crystal	space group	system	theory	remark	result	expt.
MoTe₈W₃	Pm, No. 6	arsenic at the tellurium position (site 1 of 8), x_As = 12.5%	PBE	-	density of states within about 0.4 eV of the Fermi level 0.335 states/eV per atom	-
rock-salt ScSe	Fm-3m	(001) surface, 13.5 Å film	PET-OMat-S (machine-learned potential)	-	surface energy 0.2 J/m²	-
Hf₂Se₆Zr	-	sheet	PBEsol	-	electron affinity 5.1 eV	-
RuP (ruthenium monophosphide)	-	(100) film, ~8 Å thick, outermost P replaced by As	PBE	-	work function 4.6 eV	-
orthorhombic nickel monosilicide	Pnma, No. 62	aluminum at the silicon position, site fraction 1/16	PBE	-	mean distance from the doped site to its 8 nearest neighbours 2.495 Å; change in volume per atom 0.562 %	-
Sb₂Se₂SnTe₂	R3m, No. 160	-	LDA	-	energy of formation -0.2 eV per atom	-
Al₂NbO₁₂Pb₄Ta	I4/mmm, No. 139	-	PBEsol	-	volume 12 Å³ per atom	-
hcp Mn	P63/mmc	(0001) surface, 12.0 Å film	LDA	doubtful	density of states within about 0.2 eV of the Fermi level 1.067 states/eV per atom	-
BMgNaO₃	C2/c, No. 15	neutral sodium-site vacancy, cell size N_atoms = 36	r2SCAN	-	mean outward shift of the defect site's first shell of neighbours 0.061 Å; largest shift of a host atom 0.103 Å	-
ZrWS4	P-6m2	In substituting for Zr, 1 in 4	PBE+D3(BJ)	-	density of states within about 0.4 eV of the Fermi level 0.178 states/eV per atom	-
Hg2Zn2S3Se	P3m1	neutral Se-on-Hg antisite (next to 3 S and 1 Se), 32-atom cell	PBEsol	-	mean outward shift of the defect site's first shell of neighbours -0.005 Å; largest shift of a host atom 0.679 Å	-
SnS2	Fd-3m	(001) surface, 7.8 Å film	PBEsol	-	ionization potential 6.0 eV	SnS2 (2H polytype, hexagonal layered, P-3m1): ionisation energy = 6.44 eV (single crystal, (001) face, 300 K, XPS valence band and secondary electron cut-off)
WMoTe4	C2/m	sheet, 1 layer	SCAN	-	ionization potential 4.9 eV	-
Cl₁₂CsPt₂Rb₃	P4̄m2, No. 115	-	PBE	-	transverse speed of sound in a polycrystal 1.222 km/s; elastic Debye temperature 129.4 K	-
LaYO₃ (lanthanum yttrium oxide)	P3m1, No. 156	-	HSE06@PBE	-	calculated smallest direct gap 6.318 eV	-
Al₄Ba	I4/mmm, No. 139	silicon at the aluminum position (5-fold site), +1.5% biaxial strain in the (001) plane, 1/20 doping	PBE	-	density of states within about 0.4 eV of the Fermi level 0.311 states/eV per atom	-
GeSn₂Te₆	-	sheet	r2SCAN	-	density of states within about 0.4 eV of the Fermi level 0.507 states/eV per atom	-
(110) chalcopyrite As₂BeSn surface	I4̄2d, No. 122	11.9 Å thick film	RPBE	doubtful: it includes the strain energy of another functional's geometry	surface energy 0.7 J/m²	-
SnO (tin monoxide)	Pmn2₁, No. 31	sheet, layer count 3	r2SCAN+rVV10	-	electron affinity 3.2 eV	SnO (P4/nmm): electron affinity = 3.8 eV (printed film about 4 nm thick, UPS)
altaite (lead telluride)	-	(001)-oriented surface, 16.1 Å thick film	LDA	-	electron affinity 4.0 eV	PbTe (Fm-3m): electron affinity = 4.6 eV
Mg3AlSi8	R-3m	-	PBEsol	-	highest zone-centre vibration of the computed cell 442.1 cm⁻¹	-
CaCr₂O₄ (calcium chromite)	Fd3̄m, No. 227	-	r2SCAN	-	calculated band gap 2.1 eV	-
GeN₄Si₂	Pm, No. 6	neutral silicon-site vacancy (site 1 of 4), cell size N_atoms = 28	PBE+D3	-	net spin moment of the cell 4 μB; largest spin moment on one atom 0.333 μB	-
(100) BaSi₄Sr surface	I4̄m2, No. 119	6.7 Å thick film	PET-OMAD-S (machine-learned potential)	-	surface energy 0.8 J/m²	-